Computed values

| Formula | Space group | System | lab value | Functional | Remark | Result |
|---|---|---|---|---|---|---|
| MnP-type NiSi | Pnma | - | volume = 12.10 Å³/atom (diffraction) | DFT (LDA) | - | average volume per atom 11.5 Å^3/atom |
| TaWC₂ | R-3m | - | - | PW91 | - | D(E) averaged from about 0.4 eV below to about 0.4 eV above EF 0.408 states/eV per atom |
| Li2MgMnF7 | Ima2 | - | - | PBE+U | - | formation enthalpy -3.20 eV atom⁻¹ |
| Ni3Cu5 | P2/m | +1.5% biaxial strain in the (010) plane, other dimensions held | - | DFT-PBE | doubtful | D(E) averaged from about 0.2 eV below to about 0.2 eV above EF 0.885 states/eV per atom |
| titania(B) | - | under biaxial strain of -1.5% in the (001) plane | - | SevenNet-l3i5 (machine-learned potential) | - | E_strain 5.554 meV per atom; average in-plane stress (tensile positive) -4.898 GPa |
| PbCaZrTiO₆ | F-43m | - | - | PW91 | doubtful | reciprocal of the direction-averaged inverse hole effective mass 1.779 mₑ |
| Hg₂Zn₂SeTe₃ | R3m | in the Cd₂Zn₂SeTe₃ lattice | - | DFT-PBE | - | average distance from each atom to its closest neighbor 2.678 Å; average of the 4 shortest interatomic distances from the Hg site 2.765 Å |
| ordered W₀.₅Mo₀.₅O₃ | P4/mmm | P = 5 GPa | - | DFT (LDA) | - | D(E) averaged from about 0.2 eV below to about 0.2 eV above EF 0.082 states/eV per atom |